Calculated properties

According to PBE+D3(BJ), trigonal Be$_{2}$BiI (beryllium bismuth iodide) (P3m1, no. 156) (remark: without LO-TO splitting) has a highest phonon wavenumber at q = 0 (without LO–TO splitting) of 495 cm^-1.
According to Stillinger-Weber (force field), Hg4SeTe3 (R3m) (remark: without LO-TO splitting) has a highest phonon wavenumber at q = 0 (without LO–TO splitting) of 202 cm^-1.
At the PET-MAD-S 1.6 (machine-learned potential) level, trigonal ordered GaAs$_{0.5}$Sb$_{0.5}$ (P3m1, no. 156) (with the lattice vectors of Al$_{2}$AsSb) (remark: without LO-TO splitting) shows a highest phonon wavenumber at q = 0 (without LO–TO splitting) of 249 cm^-1.
At the LDA level, tetragonal ordered AlAs$_{0.5}$P$_{0.5}$ (P-4m2, no. 115) (remark: without LO-TO splitting) shows a highest phonon wavenumber at q = 0 (without LO–TO splitting) of 420 cm^-1.
At the PBE level, tetragonal Bi$_{4}$As (bismuth arsenide) (I4/mmm, no. 139) (remark: without LO-TO splitting) shows a highest phonon wavenumber at q = 0 (without LO–TO splitting) of 84 cm^-1.
According to r2SCAN, TlSe-type thallium indium disulfide (remark: without LO-TO splitting) has a highest phonon wavenumber at q = 0 (without LO–TO splitting) of 337 cm^-1.
According to LDA, rhombohedral InAlPSb (R3m, no. 160) (-1% (0001) biaxial strain) (remark: without LO-TO splitting) has a highest phonon wavenumber at q = 0 (without LO–TO splitting) of 420 cm^-1.
At the PET-MAD-S 1.6 (machine-learned potential) level, an atomically thin sheet of zirconium disulfide (ε = +1.5% along the shortest lattice translation, zero transverse strain) (remark: without LO-TO splitting) shows a highest phonon wavenumber at q = 0 (without LO–TO splitting) of 332 cm^-1.
At the MACE-MPA-0 (machine-learned potential) level, hexagonal In$_{2}$GaYTe$_{6}$ (indium gallium yttrium telluride) (P-6m2, no. 187) (remark: without LO-TO splitting) shows a highest phonon wavenumber at q = 0 (without LO–TO splitting) of 241 cm^-1.
At the LDA level, WC-type molybdenum mononitride (uniaxial [1-100] strain of +2%) (remark: without LO-TO splitting) shows a highest phonon wavenumber at q = 0 (without LO–TO splitting) of 522 cm^-1.
According to PBEsol, hcp Ag (P63/mmc) (+1.5% biaxial strain in the (0001) plane) (remark: without LO-TO splitting) has a highest phonon wavenumber at q = 0 (without LO–TO splitting) of 178 cm^-1.
According to MACE-MPA-0 (machine-learned potential), HfNb2CN2 (P3m1) (remark: without LO-TO splitting) has a highest phonon wavenumber at q = 0 (without LO–TO splitting) of 569 cm^-1.
According to LDA, hexagonal ordered Sn$_{0.5}$Si$_{0.5}$C (P-6m2, no. 187) (remark: without LO-TO splitting) has a highest phonon wavenumber at q = 0 (without LO–TO splitting) of 912 cm^-1.
At the PBE level, WC-type niobium nitride (+0.75% (11-20) biaxial strain) (remark: without LO-TO splitting) shows a highest phonon wavenumber at q = 0 (without LO–TO splitting) of 503 cm^-1.
At the EAM (force field) level, rhombohedral intermetallic AlAg (R-3m, no. 166) (with the lattice vectors of AlCu) (remark: doubtful: it relaxed to a cell whose proportions differ from the given one's by over 8%; without LO-TO splitting) shows a highest phonon wavenumber at q = 0 (without LO–TO splitting) of 347 cm^-1.
According to r2SCAN, Si9Ge3N16 (P1) (-0.5% biaxial strain in the (100) plane) (remark: without LO-TO splitting) has a highest phonon wavenumber at q = 0 (without LO–TO splitting) of 1041 cm^-1.
At the PET-OMAD-S (machine-learned potential) level, B1 scandium nitride (remark: without LO-TO splitting) shows a highest phonon wavenumber at q = 0 (without LO–TO splitting) of 340 cm^-1. When ScN (Fm-3m) is measured, the highest zone-centre phonon is 340.7 cm⁻¹ (film, spectroscopic ellipsometry).
At the PET-OMat-S (machine-learned potential) level, cubic Cd$_{3}$Sb$_{2}$ (cadmium antimonide) (Pn-3m, no. 224) (remark: without LO-TO splitting) shows a highest phonon wavenumber at q = 0 (without LO–TO splitting) of 122 cm^-1.
According to PBEsol, IrPt (R-3m) (+1.5% biaxial strain in the (10-10) plane) (remark: without LO-TO splitting) has a highest phonon wavenumber at q = 0 (without LO–TO splitting) of 190 cm^-1.
According to SevenNet-l3i5 (machine-learned potential), ZrV3Si8 (C222) (remark: without LO-TO splitting) has a highest phonon wavenumber at q = 0 (without LO–TO splitting) of 463 cm^-1.
According to r2SCAN, cubic intermetallic Li$_{3}$Pb (Fm-3m, no. 225) (remark: without LO-TO splitting) has a highest phonon wavenumber at q = 0 (without LO–TO splitting) of 338 cm^-1.
According to PBE+D3(BJ), trigonal InGaSeTe (P-3m1, no. 164) ((0001)-plane biaxial strain: +2%, cell clamped out of plane) (remark: without LO-TO splitting) has a highest phonon wavenumber at q = 0 (without LO–TO splitting) of 238 cm^-1.
At the vdW-DF2 level, diamond-cubic germanium (remark: without LO-TO splitting) shows a highest phonon wavenumber at q = 0 (without LO–TO splitting) of 231 cm^-1. When Ge (Fd-3m) is measured, the highest zone-centre phonon is 301 cm⁻¹ (Raman spectroscopy).
At the PBEsol level, hcp lanthanum (P6$_{3}$/mmc, no. 194) (remark: without LO-TO splitting) shows a highest phonon wavenumber at q = 0 (without LO–TO splitting) of 84 cm^-1.